First-principles data

1. W₂Mo₃S₃Se₇ (space group Cm, no. 8), free-standing 2D crystal, 2-layer-thick film: optB88-vdW (remark: doubtful) ionization energy 5.44 eV
2. ordered In₀.₅Ga₀.₅Se (space group P6̄m2, no. 187): LDA computed widest gap near the Fermi level 0.403 eV, computed gap between filled and empty levels 0.403 eV
3. Ga₃B₃As₅N (space group P31m, no. 157): PBEsol density 5.484 g/cm³, mean distance to the nearest neighbour 1.973 Å, lattice constant a 6.118 Å, lattice constant c 5.887 Å, mean distance from N to its nearest neighbour 1.534 Å, mean distance from As to its nearest neighbour 2.116 Å
4. ZnPb (space group Pm-3m), (110) surface, 7.8 Å film: PBE surface energy 0.31 J/m2
5. Cs₂TiBrICl₄ (space group I4mm, no. 107), (100) surface, film thickness 7.4 Å: r2SCAN electron affinity 4.69 eV
6. ordered InP₀.₇₅As₀.₂₅ (space group Cm, no. 8), (010) surface, film thickness 10.5 Å: PBEsol electron affinity 4.05 eV
7. Sc4AlN5 (space group Immm), (010) surface, 8.9 Å film: RPBE electron affinity 2.84 eV
8. NbSSe (space group R3m, no. 160), free-standing 2D crystal, layer count 1: LDA (remark: doubtful: it includes the strain energy of another functional's geometry) formation energy -1.01 eV/atom
9. ordered GaP₀.₈Sb₀.₂ (space group Imm2, no. 44), (100) surface, film thickness 8.0 Å: PBE ionization energy 5.15 eV
10. Mg₅In (space group P6̄2m, no. 189): PBE lattice constant a 5.556 Å, lattice constant c 5.153 Å, density 2.848 g/cm³, mean distance to the nearest neighbour 3.173 Å, shortest distance between two atoms 3.173 Å
11. Nb₂CN (space group P3m1, no. 156), (112̄0) surface, film thickness 4.9 Å: PBE work function 3.99 eV
12. CrCl₃, free-standing 2D crystal: PET-OMat-S (machine-learned potential) formation energy -1.35 eV/atom
13. zinc-blende SiGe (space group F-43m), (110) surface, 15.7 Å film, hydrogen-capped: LDA (remark: doubtful: it includes the strain energy of another functional's geometry) surface energy relative to the bulk and H2 molecules 0.106 J/m²
14. γ-TaNO, (001) surface, film thickness 12.8 Å: HSE06@PBE computed band gap 2.91 eV; vs experiment: bulk TaNO (C2/m): band gap = 2.03 eV (powder, optical)
15. β-Si3N4 (space group P63/m), neutral N vacancy (site 1 of 2), 28-atom cell, N-rich: vdW-DF (remark: doubtful: it includes the strain energy of another functional's geometry) formation energy 5.79 eV
16. InGa5As2PSb3 (space group Cm): SevenNet-l3i5 (machine-learned potential) formation energy -0.22 eV/atom